{"formula": "CoWSc", "sg": "Imma", "xc": "PBEsol", "atomic volume [A^3/atom]": 15.5}
{"formula": "Pb4SnSe5", "sg": "R-3m", "case": "+2.4% uniaxial strain along [1-100]", "xc": "HSE06", "computed band gap Eg [eV]": 0.34}
{"formula": "In8IrCu3", "sg": "Pm-3m", "xc": "LDA", "remark": "doubtful", "density of states N(E) averaged over approximately EF ± 0.4 eV [states/eV per atom]": 0.401}
{"formula": "C6H2Br2N2O", "sg": "P212121", "case": "at 3 GPa", "xc": "rVV10", "electron band mass [m₀]": 3.40}
{"formula": "CaPbTl2Se2Br2", "sg": "R3m", "xc": "rev-vdW-DF2", "electron band mass [m₀]": 0.53}
{"formula": "C14H14NiO16", "sg": "P-1", "measured": "volume = 9.54 Å³/atom (150 K, diffraction)", "xc": "r2SCAN+rVV10", "atomic volume [A^3/atom]": 9.0}
{"formula": "Hf3TiC2O2", "sg": "P-3m1", "xc": "SCAN+rVV10", "density of states N(E) averaged over approximately EF ± 0.4 eV [states/eV per atom]": 0.256}
{"formula": "HfNi", "sg": "P31m", "xc": "LDA", "density of states N(E) averaged over approximately EF ± 0.4 eV [states/eV per atom]": 0.919}